Computed values

1. HfZrSe4 (space group R-3m): PBE atomic volume 22.3 Å³/atom
2. HfZrN2 (space group P4/mmm): r2SCAN atomic volume 11.8 Å³/atom
3. Sc2ZrSiO7 (space group Cmc21): SevenNet-0+D3(BJ) (machine-learned potential) atomic volume 11.2 Å³/atom
4. Si4CSn3 (space group Pm), under 2 GPa pressure: r2SCAN atomic volume 21.4 Å³/atom
5. Cu5FBr4 (space group I4/mmm): PET-OMat-S (machine-learned potential) atomic volume 19.2 Å³/atom
6. YAgSn (space group P-62m): PET-OMAD-S (machine-learned potential) atomic volume 22.7 Å³/atom
7. TiNiSi (space group F-43m): LAK atomic volume 14.6 Å³/atom; vs lab value: TiNiSi (Pnma): volume 13.19 Å³/atom (diffraction)
8. NbVO4 (space group Pmn21), +2.25% [010] uniaxial strain: PBEsol atomic volume 10.9 Å³/atom
9. 2H beta-GaSe: LDA atomic volume 23.8 Å³/atom; vs lab value: volume 24.13 Å³/atom (diffraction)
10. beta-cristobalite SiO2 (space group I-42d): non-SCC DFTB (tight binding) atomic volume 14.1 Å³/atom; vs lab value: SiO2 (P3221): volume 12.56 Å³/atom (diffraction)
11. Mg3MnTe4 (space group P-4m2), +1.5% biaxial strain parallel to (001): MACE-MPA-0 (machine-learned potential) atomic volume 34.4 Å³/atom
12. InAlSb2 (space group R3m): PBE atomic volume 33.4 Å³/atom